According to r2SCAN, Al2Fe2Si3 [P-1] has an energy of formation of -0.19 eV/atom.
At the r2SCAN+U level, Zr2NiO5 [Pnma] shows an energy of formation of -3.06 eV/atom.
According to diffusion Monte Carlo on cohesion (with LDA's fixed nodes, against r2SCAN), aluminum orthoborate [Pbcn] has a correction by diffusion Monte Carlo to the cohesive energy of 0.00 eV per atom.
At the r2SCAN+U level, RuTiZnLiO6 [R3] shows a shear modulus of 89 GPa and a Young's modulus of 228 GPa.
According to r2SCAN, Ga2Si2O7 [C2/m] has a net moment of 0.00 μB/atom.
At the r2SCAN level, AlCoNiO4 [I-42d] (plane: (0 0 1), along: 1 0 0) shows an ideal shear strength of the (001) planes along a of 24.7 GPa and a shear strain at the peak stress of 21 %.
At the r2SCAN+rVV10 level, AuO [P2_1/c] (no spin) shows a calculated band gap of 0.29 eV.
At the HSE06 level, MoGa3Zn2O8 [P4_322] shows a largest atomic moment of 1.46 μB and a magnetisation of 0.00 T.
At the r2SCAN+D4 level, a (20-21)-oriented surface of TeS [P3_121] shows a surface energy of 0.20 J/m2.
At the r2SCAN level, RhInSrO4 [P2/c] shows a net moment of 0.00 μB/atom.
At the HSE06 level, Cu2TbAg6K5F32 [C2] shows a density of 3.77 g/cm³ and an energy above competing phases of 20 meV/atom.
At the r2SCAN level, La2Ca3N4 [Cm] shows a density of 4.34 g/cm³, an energy above competing phases of 56 meV/atom and a cohesive energy of 4.85 eV/atom.
According to r2SCAN+rVV10, scandium(III) sulfide [Fddd] has a density of 2.94 g/cm³, an energy above competing phases of -112 meV/atom and a cohesive energy of 5.75 eV/atom. In the lab, Sc2S3 (Fddd) shows a density of 2.91 g/cm³ (orthorhombic, 298 K) and a cohesive energy of 5.71 eV per atom (heats of formation).
At the r2SCAN+rVV10 level, Mo2PtCuS6 [C222_1] (remark: the magnetic order is undecided) shows a largest atomic moment of 0.34 μB, a magnetisation of 0.03 T, a size of the spin polarisation at Fermi level of 36 % and a lead of parallel spins over the best other order of 1 meV per magnetic atom.
At the r2SCAN+rVV10 level, 2Ha-tantalum diselenide (no spin) shows an energy of formation of -0.93 eV/atom.
According to r2SCAN+rVV10, Ca5CAs2 [Pbam] has a density of 2.99 g/cm³, an energy above competing phases of 50 meV/atom and a cohesive energy of 4.01 eV/atom.
According to r2SCAN+rVV10, TaAl2CaS6 [P-1] has a density of 3.35 g/cm³, an energy above competing phases of 66 meV/atom and a cohesive energy of 5.10 eV/atom.
At the r2SCAN level, Cu3B7O13Br [F-43c] shows a volume of 8.9 Å³/atom. Measurements on it find a volume of 8.90 Å³/atom (diffraction).
At the r2SCAN level, nickel ferrite [Imma] shows a shear modulus of 71 GPa and a Young's modulus of 189 GPa. In experiments on NiFe2O4 (Fd-3m), the Young's modulus is 180 GPa. In experiments on NiFe2O4 (trevorite, Fd-3m), the shear modulus is 71.3 GPa (ultrasonic).
According to r2SCAN, BeFeSi [I4mm] has a shear modulus of 189 GPa and a Young's modulus of 440 GPa.
According to r2SCAN, Sn5In2V3 [C2/m] has a density of 7.41 g/cm³, an energy above competing phases of 37 meV/atom, a cohesive energy of 3.56 eV/atom and a states at Fermi level of 0.41 per eV per atom.
At the r2SCAN+U level, VCsF3 [P6_3mc] shows a volume of 16.7 Å³/atom.
According to a search for other structures (r2SCAN+U, from learned potentials' guesses), CrHo2O5 [C2/c] has a height above the crystal of the lowest other structure that a search finds of -10 meV per atom.
According to r2SCAN, Cu3Ni2Fe3 [P2/m] (remark: the magnetic order is undecided) has a net moment of 1.22 μB/atom.
According to HSE06, Mn2Be4B2O11 [Cc] has a volume of 7.7 Å³/atom.
According to r2SCAN, Mn4Tm3CaC4 [P-4m2] has a volume of 16.1 Å³/atom.
At the HSE06+D3 level, MnRuO7S [P-1] shows a net moment of 0.40 μB/atom.
According to r2SCAN+rVV10, Cr2IrSe5 [P-1] has an energy of formation of -0.60 eV/atom.
According to PBEsol+DMFT at 300 K with a fixed double counting, paramagnetic, NbC6 [R-3m] (double counting: fixed, bands: pbesol, kelvin: 300) has a paramagnet's gap by DMFT of 0.0 eV, a mass enhancement by DMFT of 2.90, an electronic heat capacity coefficient γ by DMFT, per formula unit of 23.6 mJ/(mol K²), a paramagnet's largest lasting local moment along one axis by DMFT of 0.60 μB and a largest instantaneous local moment along one axis by DMFT of 1.76 μB.
According to r2SCAN, TiFeTe [F-43m] has a shear modulus of 83 GPa and a Young's modulus of 212 GPa.
At the r2SCAN level, a (1 0 3)-oriented surface of CrTa4Si3 [I4/mcm] shows a surface energy of 2.85 J/m2.
At the r2SCAN level, a (2 1 0)-oriented surface of Ga2Ni4Ca [P4_2/mnm] (no spin) shows a work function of 3.50 eV.